Computed values

With DFT-r2SCAN, we obtain for Cu6AgGa6 [Immm] a formation energy of -0.06 eV/atom.
With r²SCAN+rVV10, we obtain for Hf2V3Co [R-3m] a formation energy of -0.16 eV/atom.
With r²SCAN+U, we obtain for Y3CuO6 [P-1] a formation energy of -3.12 eV/atom.
With r²SCAN+U, we obtain for O1-NiO2 [P-3m1] a formation energy of -0.69 eV/atom.
With DFT-r2SCAN, we obtain for Bi3AsTe6 [R3m] a formation energy of -0.18 eV/atom.
Calculations on AuVO4 [P-1] with r²SCAN+U yield a formation energy of -1.37 eV/atom.
With r²SCAN+U, we obtain for BiNiO4 [I41md] a formation energy of -0.92 eV/atom.
With DFT-r2SCAN, we obtain for Ti4Al2CN [P-3m1] a formation energy of -1.04 eV/atom.
With DFT-r2SCAN, we obtain for Sc3GeAs2 [Immm] a formation energy of -1.26 eV/atom.
With r²SCAN+rVV10, we obtain for TlAgO2 [R-3m] a formation energy of -0.58 eV/atom.
When ZrNi5 (F-43m) is measured, the formation enthalpy is -210 kJ/mol. Calculations on AuBe5-type ZrNi5 [F-43m] with DFT-r2SCAN yield a formation energy of -0.30 eV/atom.
Experiment gives InTe (I4/mcm) a formation enthalpy of -17.2 kcal/mol (298 K). Calculations on InTe [Pm-3m] with r²SCAN+rVV10 yield a formation energy of -0.12 eV/atom.
Calculations on Zr6Ti12O [R-3m] with DFT-r2SCAN yield a formation energy of -0.26 eV/atom.
Calculations on GeSi7 [P-43m] with DFT-HSE06 yield a formation energy of 0.01 eV/atom.
With DFT-r2SCAN, we obtain for ZnCN2 [I-42d] a formation energy of -0.15 eV/atom.
With DFT-r2SCAN, we obtain for Ca3GeN [Pm-3m] a formation energy of -0.87 eV/atom.